{"formula": "BaS", "sg": "P63/mmc", "case": "started as wurtzite", "xc": "DFT (r2SCAN)", "energy relative to the rock-salt phase [meV atom⁻¹]": 136.7}
{"formula": "MgZn2O3", "sg": "#44", "case": "+1.2% uniaxial strain along [001]", "xc": "DFT (PBEsol)", "static dielectric constant ε0": 8.2}
{"formula": "Mg5SeTe4", "sg": "#160", "xc": "DFT (PBEsol)", "volume per atom [Å^3/atom]": 31.9}
{"formula": "Gd2LaRu8C6", "sg": "Fmmm", "xc": "PBE+U", "net spin moment [μB/atom]": 0.84}
{"formula": "Li4SrSe2F2", "sg": "#123", "xc": "PET-MAD-S 1.6+D3(BJ) (machine-learned potential)", "volume per atom [Å^3/atom]": 21.3}
{"formula": "Cu2PdSn", "sg": "P21/m", "xc": "DFT (r2SCAN)", "volume per atom [Å^3/atom]": 14.8}
{"formula": "zinc telluride (ZnTe)", "sg": "#216", "case": "+1% biaxial strain in the (001) plane", "observed": "unstrained ZnTe (cubic, F-43m): band gap = 2.26 eV (300 K)", "xc": "PBE+D3(BJ)", "computed bandgap [eV]": 1.24}
{"formula": "GdVO3", "sg": "#14", "xc": "PBE+U", "max. atomic spin moment ms [μB]": 6.840}
{"formula": "SnSb2Te4", "case": "two-dimensional crystal", "xc": "DFT (PBEsol)", "⟨dNN⟩ [Å]": 3.039, "thickness between the outermost atoms [Å]": 11.02, "lattice parameter a [Å]": 4.291, "mean distance between the tin site and the 6 closest atoms [Å]": 3.116}
{"formula": "WSeTe", "case": "two-dimensional crystal, +2.4% biaxial strain in its plane", "xc": "rev-vdW-DF2", "remark": "doubtful", "electron affinity (EA) [eV]": 4.37}
{"formula": "Cs2PbSnI6", "sg": "P4/m", "observed": "Cs2PbSnI6 (alloy, Pnma): band gap = 1.35 eV (film, optical absorption onset)", "xc": "HSE06@PBE", "computed lowest direct bandgap [eV]": 0.953}
{"formula": "Co4MgGe", "sg": "#187", "case": "at 15 GPa", "xc": "DFT (PBE)", "computed bandgap [eV]": 0.00}